Simulation summary

Compound & Symmetry & Case & experiment & Method & Result \\
\hline
L10 MnGa(110) & - & t$_{film}$ = 3.8 Å & - & DFT (PBEsol) & workfunction 4.54 eV \\
tetragonal SrSnO3 & I4/mcm & - & SrSnO3 (Pnma): volume = 13.13 Å³/atom (diffraction) & MACE-MPA-0 (machine-learned potential) & mean atomic volume 13.7 Å³ per atom \\
SiSn & P$\bar{6}$m2, hexagonal & - & - & PET-OMat-S (machine-learned potential) & max. Γ phonon freq. (computed cell) 418.3 1/cm \\
Ca2N & R-3m & (11-20) surface, 9.0 Å film & - & DFT (PBE) & average nearest-neighbor distance 2.289 Å; vertical distance between the film's topmost and bottommost nuclei 7.148 Å; minimum nearest-neighbour distance 2.204 Å \\